Computed values

crystal, symmetry, case, functional, remark, calculated direct band gap [eV], lab value
NaRb₅Se₃, P6̄2m, -, PBE+D3(BJ), -, 1.094, -
In4TeSeS2, R3m, +2.25% shear strain between [1-100] and [0001], PBE+D3(BJ), -, 0.240, -
PbZrO3, P4mm, -2% biaxial strain in the (001) plane, HSE06@PBE, -, 3.905, -
ordered Si₀.₁₂₅Ge₀.₈₇₅, Pmm2, -, PBEsol+D3(BJ), doubtful: the gap is so narrow that the bands may be crossed or inverted, 0.051, -
SnCdGe₂O₇, C2, -2.4% biaxial strain in the (001) plane, GW (G₀W₀@PBEsol), -, 4.051, -
HgLiP, F4̄3m, "+3% biaxial strain in the (111) plane, other dimensions held", DFT-PBE, doubtful: the gap is so narrow that the bands may be crossed or inverted, 0.052, -
K₃SbTe₄, R3c, -2.4% uniaxial strain along [11-20], HSE06@PBE, -, 1.036, -
InSc₂N₃, Immm, +4.5% shear strain between [100] and [010], GLLB-SC, -, 3.199, -
aluminum sulfide (Al₂S₃), R3̄c, -, HSE06@PBE, -, 3.658, Al2S3 (P61): band gap = 4.1 eV
Cu₃CsO₂, P3̄m1, -, PBEsol+U, -, 1.861, -
4H-PbI2, P63mc, -, rev-vdW-DF2, -, 2.139, "PbI2 (P63mc): band gap = 2.44 eV (nanostructure, 27 nm, band-edge photoluminescence peak wavelength)"
Ga5N2Sb2As, C2, -, DFT-r2SCAN, doubtful: the gap is so narrow that the bands may be crossed or inverted, 0.285, -
Zn₃Cd₃STe₅, P3m1, -, DFT-HSE06, -, 1.301, -
ordered ZnGe₀.₅Si₀.₅N₂, Pc, "+2.25% biaxial strain in the (001) plane, other dimensions held", HSE06@PBE, -, 3.844, -
ordered Ga₀.₇₅Al₀.₂₅N, P4̄3m, +1% uniaxial strain along [111], r²SCAN+D3(BJ), -, 2.651, "Ga0.75Al0.25N (alloy, P63mc): band gap = 3.95 eV (film, 106 nm, 300 K, spectroscopic ellipsometry)"
rock-salt ScN, Fm-3m, -, DFT-r2SCAN, -, 1.304, smallest direct gap = 2.1 eV (rock-salt)